{"compound": "YScInN3", "space_group": "Imm2", "system": "(010) surface, 7.0 Å film", "method": "PET-OMat-S (machine-learned potential)", "surface energy [J/m²]": 0.9}
{"compound": "InNi₂La₂", "space_group": "P4/mbm", "system": "(100)-oriented surface, 11.3 Å film", "method": "PBE", "work function [eV]": 2.7}
{"compound": "C49 TiSi2", "space_group": "Cmcm", "system": "(001) surface, 3.6 Å film", "method": "PBEsol", "surface energy [J/m²]": 1.9}
{"compound": "MoWSTeSe₂", "space_group": "Pm", "method": "PBE+D3(BJ)", "remark": "doubtful", "mean electron mass [electron masses]": 0.54}
{"compound": "Sn₂CuLi", "space_group": "P3̄m1", "system": "(112̄0)-oriented surface, 8.5 Å film", "method": "PBE", "density of states within about 0.2 eV of the Fermi level [states/eV per atom]": 0.395}
{"compound": "Pb₂SSe", "space_group": "P4/mmm", "method": "r2SCAN", "calculated band gap [eV]": 0.6, "observed": "PbS0.5Se0.5 (alloy, Fm-3m): band gap 0.33 eV (300 K)"}
{"compound": "cristobalite-type germanium dioxide", "space_group": "P4₁2₁2", "method": "PBEsol", "mean electron mass [electron masses]": 0.47}
{"compound": "SnMg₂Li", "space_group": "Cm", "system": "(010)-oriented surface, 6.7 Å film", "method": "PBEsol", "work function [eV]": 3.8}
{"compound": "Bi₂MnTe₄", "system": "neutral point defect v_Te (next to 3 Mn) in a sheet, under +0.8% of biaxial strain in its plane, 28-atom cell, from the pure elements", "method": "PBEsol", "defect formation energy [eV]": 2.2}
{"compound": "manganese phosphide (MnP)", "system": "(001) thin film, about 9 Å thick, with As for the outermost P", "method": "PBE", "mean distance to the nearest neighbour [Å]": 2.299, "height between the outermost atoms [Å]": 8.469, "distance from a replaced site to the nearest atom of the rest of the film [Å]": 2.465}
{"compound": "MnCdTe₂", "space_group": "Pmn2₁", "method": "PET-OMat-S (machine-learned potential)", "remark": "not the ground state", "energy of formation [eV per atom]": -0.3}
{"compound": "rock-salt sodium bromide", "system": "(110)-oriented surface, 12.6 Å film", "method": "AM05", "surface energy [J/m²]": 0.3, "observed": "NaBr (Fm-3m): surface energy 0.178 J/m² ((001) face, extrapolated to 0 K, cleavage or contact angle)"}
{"compound": "Co₅Ge₂Si₃", "space_group": "C2/m", "method": "PBEsol", "calculated band gap [eV]": 0.0}
{"compound": "Ge3Si3N8", "space_group": "R-3m", "system": "neutral Si-on-Ge antisite, 28-atom cell, from the pure elements", "method": "PET-MAD-S 1.6+D3(BJ) (machine-learned potential)", "defect formation energy [eV]": -2.6}
{"compound": "TiSi₅C₆", "space_group": "P3m1", "method": "PBE0", "calculated widest gap near the Fermi level [eV]": 2.295, "calculated gap between filled and empty levels [eV]": 2.295}
{"compound": "Sc5InN6", "space_group": "P-3m1", "system": "neutral N vacancy (site 1 of 3), 48-atom cell, from the pure elements", "method": "r2SCAN", "defect formation energy [eV]": 4.1}